Calculations on goethite (HFeO2) with PBE0 yield a calculated energy gap of 4.2 eV.
Calculations on a sheet of Cd2SSe with DFT (PBE) yield a calculated energy gap of 0.4 eV.
Calculations on MoVS2Se2 (P3m1) (+3% biaxial strain in the (0001) plane) with PBE+D3(BJ) yield a calculated energy gap of 0.0 eV.
With DFT (PBEsol), we obtain for thallium bismuth sulfide (R-3m) (-2.4% uniaxial strain along [11-20]) (remark: doubtful: the gap is so narrow that the bands may be crossed or inverted) a calculated energy gap of 0.1 eV. Experimentally, unstrained TlBiS2 (R-3m) has a band gap of 0.4 eV.
Calculations on ordered Ge0.125Si0.875 (R3m) (-4.5% biaxial strain in the (0001) plane) with DFT-LDA yield a calculated energy gap of 0.0 eV.
With DFT (r2SCAN), we obtain for H2NiO2 (P-3m1) a calculated energy gap of 2.6 eV. Measurements on it find a band gap of 3.5 eV (powder, UV-Vis diffuse reflectance edge).
With hybrid DFT (HSE06), we obtain for a sheet of BaGeO2 a calculated energy gap of 2.6 eV.
With HSE06@PBE, we obtain for ordered Ga0.75Al0.25N (Pm) (+4.5% shear strain between [010] and [001]) a calculated energy gap of 3.6 eV. In the lab, Ga0.75Al0.25N (alloy) shows an optical gap of 4.2 eV (film, nanostructure, 10 K, approximate absorption edge, waveguide layer in GaN quantum dot heterostructure, photoluminescence excitation).